DFT results

Measurements on Ce2O3 (P-3m1) find a band gap of 2.4 eV (optical measurement). r2SCAN meta-GGA gives hexagonal cerium(III) oxide a theoretical direct band gap of 0.57 eV. In experiments on TbScO3 (Pnma), the optical gap is 5.61 eV (extrapolated as a direct edge, at an unstated temperature, by spectroscopic ellipsometry, on a film). CAM-B3LYP predicts that TbScO3 (space group Pnma) (on the r2SCAN structure) (remark: 4f levels left out) has a theoretical direct band gap of 9.58 eV. Experiment gives Tl2Hg3Se4 (C2/c) an optical gap of 1.57 eV (at an unstated temperature). QSGW predicts that Tl2Hg3Se4 (space group C2/c) (on the r2SCAN+rVV10 structure) has a theoretical direct band gap of 2.26 eV. HSE06 hybrid DFT gives pyrite-type osmium ditelluride (r2SCAN-optimized structure) a theoretical direct band gap of 0.55 eV.